First-principles data

Q: What does DFT-PBEsol give for VSeTe [C2/m] (remark: without LO-TO splitting)?
A: The ω_max(Γ) is 329 cm^-1.

Task: estimate the DFT (r2SCAN) result for LaPtAsO6 [P312].
Answer: hole effective mass (harmonic mean over directions) 2.789 m0

Q: What does hybrid DFT (HSE06) give for MoPt2-type VPt2 [Immm] (biaxial ε_∥ = +2%, (001) plane)?
A: The computed E_gap is 0.00 eV.

Q: What does DFT (r2SCAN) give for MnCdZnO3 (manganese cadmium zinc oxide) [P-3m1] (remark: not the ground state)?
A: The computed E_gap is 0.00 eV.

Task: estimate the DFT-PBEsol result for La6IrO12 (lanthanum iridium oxide) [R-3] (ε_[0001] = +2.4%, uniaxial).
Answer: total magnetic moment per atom 0.16 Bohr magnetons per atom

Task: estimate the DFT-PBEsol result for Sn3Si5 (tin silicide) [R3m].
Answer: incompressibility 62 GPa

Task: estimate the PET-OMAD-S (machine-learned potential) result for antifluorite Li2O.
Answer: polycrystalline P-wave velocity 9.098 km/s, transverse acoustic velocity v_T in polycrystalline form 5.794 km/s and Debye temperature derived from elastic moduli 948.1 K

Task: estimate the vdW-DF3-opt2 result for CuGePS [R3m].
Answer: average volume per atom 18.8 Å3/atom

Q: What does OFR2 give for PdZn3 intermetallic [P63/mmc]?
A: The mean density of states in a window of roughly ±0.2 eV centred on E_F is 0.286 states/eV per atom.

Task: estimate the DFT (LDA) result for TiNbSi [P4/nmm].
Answer: average volume per atom 15.9 Å3/atom

Q: What does r2SCAN+D3(BJ) give for BeCN2 [I-4m2] (remark: doubtful: it includes the strain energy of another functional's geometry)?
A: The formation energy per atom is -0.56 eV/atom.

Q: What does r2SCAN+SOC give for pyrochlore Ca2Ta2O7 (ε_[111] = -3%, uniaxial)?
A: The average volume per atom is 12.7 Å3/atom.
As measured, unstrained Ca2Ta2O7 (Fd-3m) has a volume of 12.67 Å³/atom (diffraction).

Task: estimate the DFT-PBEsol result for K2PtS2 [Cmc21] (at 3 GPa) (remark: without LO-TO splitting).
Answer: ω_max(Γ) 368 cm^-1

Task: estimate the HSEsol result for SeTe2 [P1] (remark: doubtful: the cells may differ in a second way, such as a distortion that only some of them made, so their differences needn't come from the stated change).
Answer: computed minimum direct band gap 1.132 eV

Q: What does r2SCAN+SOC give for Ti3MoSi2 (titanium molybdenum silicide) [Fmm2] (ε_[010] = +2%, uniaxial)?
A: The mean density of states in a window of roughly ±0.2 eV centred on E_F is 0.750 states/eV per atom, the total energy per atom referenced to zero strain is 5.393 meV/atom and the uniaxial tensile stress (negative in compression) is 5.613 GPa.

Task: estimate the AM05 result for Pb2Ag2SeTeF2 [P4mm] (remark: without LO-TO splitting).
Answer: ω_max(Γ) 246 cm^-1